α-cristobalite SiO2 (P43212), (001) surface, 8.8 Å film; DFT-PBE; calculated lowest direct bandgap: 3.620 eV; vs measured: bulk SiO2 (P42/mnm): optical gap 8.75 eV (single crystal, 290 K, optical absorption threshold)
Al₂Ga₃P₅ (R3m, rhombohedral), (112̄0) face, 3.9 Å thick film; DFT-PBE; γ_surf: 0.62 J/m2
MnP-type NiSi (Pnma), (001) surface, 11.2 Å film; DFT-PBEsol; electronic density of states near the Fermi level (within about 0.2 eV): 0.394 states/eV per atom
RuPd2Bi3 (R-3c); PET-OMat-S (machine-learned potential); mean atomic volume: 22.4 Å³ per atom
Mg2AgAu (Fm-3m); PET-MAD-S 1.6 (machine-learned potential); mean atomic volume: 17.6 Å³ per atom
Pt₂SSe₂Te (P3m1, trigonal), chlorine atom occupying a sulfur lattice site (Cl_S), 1 out of 4; PBE+D3(BJ); unit cell dimension a: 3.808 angstrom; c: 9.749 angstrom; mean dopant-site bond length (CN = 3): 2.652 angstrom; volumetric strain based on volume per atom: 1.684 %
Ta2O5 (Cmmm), (010) surface, 19.5 Å film; DFT-PBEsol; EA: 4.72 eV; vs measured: Ta2O5 (phase not stated): electron affinity 3.2 eV
Ge₄SSeTe₂ (Pm, monoclinic), neutral selenium self-interstitial (Seᵢ), -1.5% biaxial epitaxial strain on (010) (ordered-phase indexing), 32-atom simulation cell; DFT-PBEsol; maximum change in position of a host atom: 2.156 angstrom